Calculated properties

GaAs [P4_2/mnm] by PBEsol (remark: without LO-TO splitting) → top zone-centre optical mode 285 1/cm [expt.: GaAs (F-43m): highest zone-centre phonon 267.5 cm⁻¹ (zone-centre TO phonon)]
Ti2MoCu [Fm-3m] by HSE06 → average DOS within approximately ±0.2 eV of the Fermi level 0.577 states/eV per atom, average electron speed at the Fermi level 4.673 10⁵ m/s